{"compound": "Cd₂HgSTe₂", "space_group": "Imm2", "system": "(010) slab, thickness t = 4.5 Å", "method": "PBE0@PBE", "electron affinity [eV]": 3.2}
{"compound": "tantalum iridium tetratelluride", "system": "Ta-site Nb (NbTa) in a sheet, 25% Nb doping", "method": "DFT (r2SCAN)", "electron affinity [eV]": 4.5}
{"compound": "KCaCO₃F", "space_group": "P6̄m2", "system": "(112̄0) slab, thickness t = 7.7 Å", "method": "DFT (PBE)", "electron affinity [eV]": 1.9}
{"compound": "ordered K₀.₅Rb₀.₅Au", "space_group": "Fm3̄m", "system": "(110) slab, thickness t = 11.6 Å", "method": "r2SCAN+rVV10", "electron affinity [eV]": 2.6}
{"compound": "GeSi2", "space_group": "C2/m", "system": "(001) surface, 10.1 Å film, hydrogen-capped", "method": "HSE06@PBE", "electron affinity [eV]": 3.3}
{"compound": "aluminum orthotantalate", "space_group": "P2/c", "system": "(001) slab, thickness t = 9.9 Å", "method": "DFT (PBE)", "electron affinity [eV]": 3.8}
{"compound": "CdBe4S3Se2", "space_group": "R3m", "system": "(11-20) surface, 3.6 Å film", "method": "DFT (r2SCAN)", "electron affinity [eV]": 3.0}
{"compound": "CuTe₂I", "space_group": "P2₁/c", "system": "(110) slab, thickness t = 8.0 Å", "method": "hybrid DFT (HSE06)", "remark": "doubtful: the step to a band edge, which was taken from another method's bands, may not hold here", "electron affinity [eV]": 5.3}
{"compound": "Hf₃SSe₅", "space_group": "Cm", "system": "two-dimensional (2D) nanosheet, 2-layer stack", "method": "DFT (PBE)", "electron affinity [eV]": 5.1}
{"compound": "orthorhombic germanium(II) sulfide", "system": "two-dimensional (2D) nanosheet, 2-layer stack", "method": "DFT (LDA)", "electron affinity [eV]": 3.8, "experiment": "GeS (Pnma): electron affinity = 4.11 eV (photoemission ionisation energy minus band gap)"}
{"compound": "CaGaGeH", "space_group": "P3m1", "system": "(112̄0) slab, thickness t = 8.3 Å", "method": "optB86b-vdW", "electron affinity [eV]": 3.7}
{"compound": "InAlS₃", "space_group": "Cm", "system": "two-dimensional (2D) nanosheet, number of layers: 1", "method": "HSE06@PBE", "remark": "doubtful", "electron affinity [eV]": 4.9}
{"compound": "Al₂AsBi", "space_group": "R3m", "system": "(112̄0) slab, thickness t = 4.2 Å", "method": "DFT (PBEsol)", "electron affinity [eV]": 3.6}
{"compound": "ilmenite-type MgSnO3", "space_group": "R-3", "system": "(11-20) surface, 5.3 Å film", "method": "DFT (PBE)", "electron affinity [eV]": 4.9}
{"compound": "In₂AlSb₃", "space_group": "P3m1", "system": "(112̄0) slab, thickness t = 6.7 Å", "method": "DFT (LDA)", "electron affinity [eV]": 4.9}
{"compound": "chalcopyrite zinc germanium diphosphide", "space_group": "I4̄2d", "system": "(110) slab, thickness t = 7.8 Å", "method": "HSE06@PBE", "electron affinity [eV]": 4.4, "experiment": "ZnGeP2 (I-42d): electron affinity = 3.58 eV"}
{"compound": "cubic boron monophosphide", "system": "(110) slab, thickness t = 9.6 Å", "method": "DFT (PBEsol)", "electron affinity [eV]": 5.2}
{"compound": "PtPdSe2S2", "space_group": "Pc", "system": "sheet, 2 layers", "method": "HSE06@PBE", "electron affinity [eV]": 4.4}
{"compound": "gallium monosulfide", "system": "two-dimensional (2D) nanosheet", "method": "DFT (PBE)", "electron affinity [eV]": 3.8}
{"compound": "SnHfO3", "space_group": "R-3", "system": "sheet, 1 layer", "method": "DFT (LDA)", "electron affinity [eV]": 2.2}
{"compound": "Sc₅InN₆", "space_group": "C2/m", "system": "(100) slab, thickness t = 6.8 Å", "method": "DFT (PBEsol)", "electron affinity [eV]": 3.1}
{"compound": "digallium pentatelluride", "space_group": "I4/m", "system": "(100) slab, thickness t = 11.8 Å", "method": "DFT (r2SCAN)", "electron affinity [eV]": 4.5}
{"compound": "CuPt-ordered In₀.₅Ga₀.₅Sb", "system": "(112̄0) slab, thickness t = 9.1 Å", "method": "WC", "electron affinity [eV]": 4.0}
{"compound": "tetragonal barium lead oxide", "space_group": "I4/mcm", "system": "(100) slab, thickness t = 12.0 Å", "method": "PBE+D3", "electron affinity [eV]": 5.9}